DFT results

[PET-MAD-S 1.6 (machine-learned potential)] monoclinic PtPd2Cd (space group C2/m), +0.75% isotropic strain within the (100) plane: atomic volume = 16.1 Å3/atom
[r²SCAN+D4] rhombohedral MgAg (space group R-3m), -1.5% isotropic strain within the (0001) plane: atomic volume = 17.9 Å3/atom [lab value: unstrained MgAg (Pm-3m): volume 16.85 Å³/atom (diffraction)]
[PBE] rhombohedral InGa3P4 (space group R3m), uniaxially strained by -2.4% along [1-100]: atomic volume = 21.9 Å3/atom
[SevenNet-0 (machine-learned potential)] monoclinic NbCr2RuCN (space group Pm), +2% isotropic strain within the (001) plane (remark: doubtful: it relaxed to a cell whose proportions differ from the given one's by over 8%): atomic volume = 11.4 Å3/atom
[rev-vdW-DF2] trigonal CuGeSb2S5 (space group P3m1): atomic volume = 20.7 Å3/atom
[PET-MAD-S 1.6 (machine-learned potential)] GaInBi2 (space group P3m1): atomic volume = 35.3 Å3/atom
[PBE] SrPbTi2O6 (space group P4/mmm), +1.5% biaxial strain in the (001) plane: atomic volume = 12.6 Å3/atom
[PBEsol] Si6Ge5Sn (space group P3m1): atomic volume = 22.3 Å3/atom
[PBEsol] WFe (space group Cmmm), -1% uniaxial strain along [001]: atomic volume = 13.3 Å3/atom
[PBE] monoclinic ZrTi3Si4 (space group Pm): atomic volume = 15.7 Å3/atom
[PBE] rhombohedral Ag2TaNbO6 (space group R3), -2% isotropic strain within the (11-20) plane: atomic volume = 12.3 Å3/atom
[PBE] rutile zinc difluoride: atomic volume = 12.3 Å3/atom [lab value: volume 11.56 Å³/atom (293 K, diffraction)]
[MACE-MPA-0 (machine-learned potential)] hexagonal platinum monogermanide (space group P63/mmc): atomic volume = 17.5 Å3/atom [lab value: PtGe (Pnma): volume 16.08 Å³/atom (diffraction)]
[LDA] monoclinic In8Se7S (space group Pm): atomic volume = 27.8 Å3/atom
[SevenNet-0 (machine-learned potential)] monoclinic GeHf5N8 (space group Pm): atomic volume = 15.3 Å3/atom
[PET-OMat-S (machine-learned potential)] trigonal PbSi2C3 (space group P3m1): atomic volume = 13.0 Å3/atom
[MACE-MPA-0 (machine-learned potential)] GdNi5 (space group P6/mmm): atomic volume = 13.8 Å3/atom [lab value: volume 13.76 Å³/atom (diffraction)]
[PET-OMAD-S (machine-learned potential)] monoclinic LiPSe2 (space group Cc): atomic volume = 20.0 Å3/atom
[PBEsol] monoclinic Sc2GeSiO7 (space group Cm): atomic volume = 12.0 Å3/atom
[SevenNet-l3i5+D3(BJ) (machine-learned potential)] monoclinic HfSnO4 (space group P2/c): atomic volume = 14.0 Å3/atom
[PBE+D4] Na3As-type trirubidium arsenide, -1% isotropic strain within the (0001) plane: atomic volume = 44.1 Å3/atom
[PBEsol] tetragonal Eu2CoAg (space group P4/mmm) (remark: doubtful): atomic volume = 21.9 Å3/atom
[SevenNet-l3i5 (machine-learned potential)] tetragonal AgCuCo (space group I4mm), at p = 3 GPa: atomic volume = 13.8 Å3/atom
[MACE-MPA-0 (machine-learned potential)] rhombohedral Ru2CoNiSi8 (space group R3m): atomic volume = 14.2 Å3/atom
[PBEsol] orthorhombic InGaAsSb (space group Pmm2), +0.75% isotropic strain within the (001) plane: atomic volume = 28.6 Å3/atom
[PBEsol] orthorhombic Hf2Zr3Ti3Si8 (space group Pmm2), at p = 12 GPa: atomic volume = 14.9 Å3/atom
[PBEsol] tetragonal LiMnVF6 (space group P42nm), -0.75% isotropic strain within the (110) plane: atomic volume = 11.3 Å3/atom [lab value: unstrained LiMnVF6 (P42nm): volume 11.72 Å³/atom (293 K, diffraction)]
[r²SCAN+D3(BJ)] C (space group Fd-3m), -1% uniaxial strain along [110]: atomic volume = 5.6 Å3/atom [lab value: unstrained C (Fd-3m): volume 5.67 Å³/atom (diffraction)]
[r2SCAN] orthorhombic CuBiH4 (space group Cmmm): atomic volume = 11.3 Å3/atom
[PBEsol] Ti4Co5Ni (space group P4/mmm): atomic volume = 12.1 Å3/atom
[PBE+D3(BJ)] WMo3S4Se4 (space group P3m1), +1.5% uniaxial strain along [11-20]: atomic volume = 18.7 Å3/atom
[r2SCAN] YGa2N3 (space group Cmcm): atomic volume = 11.5 Å3/atom